Task: estimate the DFT (LDA) result for ScAuGe (space group No. 216) (+0.8% uniaxial deformation along [111]).
Answer: computed E_gap 0.33 eV

Task: estimate the DFT-HSE06 result for CdAg3 (space group P-6m2).
Answer: computed E_gap 0.00 eV

Q: What does DFT-HSE06 give for SrAg₂GaS₄ (space group No. 121)?
A: The computed E_gap is 0.00 eV.

Q: What does DFT-r2SCAN give for Mo₂Al₃ (space group No. 83)?
A: The computed E_gap is 0.00 eV.

Task: estimate the SOGGA11 result for Sc₂InN (space group No. 12).
Answer: computed E_gap 0.00 eV

Task: estimate the DFT (LDA) result for HgSnSeTe (space group No. 156).
Answer: computed E_gap 0.00 eV

Task: estimate the DFT-HSE06 result for AuIn₂SbTe₂ (space group No. 119).
Answer: computed E_gap 0.00 eV

Q: What does B1WC give for In₂Al₄P₃Sb₃ (space group No. 156) ((112̄0)-plane biaxial strain: -2%)?
A: The computed E_gap is 0.29 eV.

Task: estimate the r2SCAN+rVV10 result for Y2ScRh3Ni3In3 (space group Imm2).
Answer: computed E_gap 0.00 eV

Q: What does DFT (LDA) give for Zr₂Cu₂GaAl (space group No. 187)?
A: The computed E_gap is 0.00 eV.

Task: estimate the DFT-HSE06 result for CdZn₃S₃Se (space group No. 160).
Answer: computed E_gap 2.32 eV

Task: estimate the DFT-HSE06 result for AlGa₃P₂AsSb (space group No. 25).
Answer: computed E_gap 1.20 eV

As measured, ZnTiO3 (R-3) has a band gap of 3.1 eV.
Task: estimate the HSEsol result for ZnTiO3 (space group P-1).
Answer: computed E_gap 4.90 eV

Task: estimate the HISS result for Zr6GaSi (space group Pm-3) (on the lattice of Nb6GaSi).
Answer: computed E_gap 0.00 eV

Q: What does rVV10 give for Zr₂TiS₃H₃Br₃ (space group No. 8)?
A: The computed E_gap is 1.32 eV.

Task: estimate the DFT-HSE06 result for Pt₆MgAl (space group No. 225).
Answer: computed E_gap 0.00 eV

Q: What does DFT-HSE06 give for HfSeH₂ (space group No. 160)?
A: The computed E_gap is 1.11 eV.

Q: What does DFT-HSE06 give for Ta₃Co₂Rh₃ (space group No. 65)?
A: The computed E_gap is 0.00 eV.

Q: What does DFT-HSE06 give for Li₃TaSe₂Te₂ (space group No. 35) (uniaxial strain ∥ [010]: +1.5%, transverse dimensions constant)?
A: The computed E_gap is 2.81 eV.

Q: What does LC-ωPBE give for Cd₂MgHg₂ZnS₆ (space group No. 8)?
A: The computed E_gap is 6.85 eV.

Task: estimate the SCAN+rVV10 result for ScTiCo₄ (space group No. 216).
Answer: computed E_gap 0.00 eV

Measurements on ZnP2 (P41212) find a band gap of 2.14 eV (300 K, indirect absorption edge).
Task: estimate the HISS+SOC result for ZnP₂ (space group No. 194).
Answer: computed E_gap 0.00 eV

Q: What does DFT-HSE06 give for Li₂CdGeSe₂Te₂ (space group No. 42) ((010)-plane biaxial strain: +2%)?
A: The computed E_gap is 1.38 eV.

Q: What does GW (G₀W₀@r2SCAN) give for CdSiN₂ (space group No. 122)?
A: The computed E_gap is 3.19 eV.

Task: estimate the DFT-HSE06 result for AuAg₄In (space group No. 10).
Answer: computed E_gap 0.00 eV

Q: What does HISS give for Pt₅SnSi (space group No. 123)?
A: The computed E_gap is 0.00 eV.

Task: estimate the DSH result for CuBiZrS₄ (space group No. 74).
Answer: computed E_gap 0.98 eV

Q: What does HISS+SOC give for HfCu₄Ga (space group No. 216)?
A: The computed E_gap is 0.00 eV.

Task: estimate the r2SCAN-L result for Mg₂AlSi (space group No. 38) (keeping the Mg₂GaSi lattice).
Answer: computed E_gap 0.00 eV

Q: What does TPSSh give for NaCdGaTe₃ (space group No. 8)?
A: The computed E_gap is 1.24 eV.

Q: What does DFT-r2SCAN give for VFe₄AlSi₂ (space group No. 166) ((101̄0)-plane biaxial strain: -0.75%)?
A: The computed E_gap is 0.64 eV.

Task: estimate the HSE12s result for Sn5SSe4 (space group C2/m).
Answer: computed E_gap 0.00 eV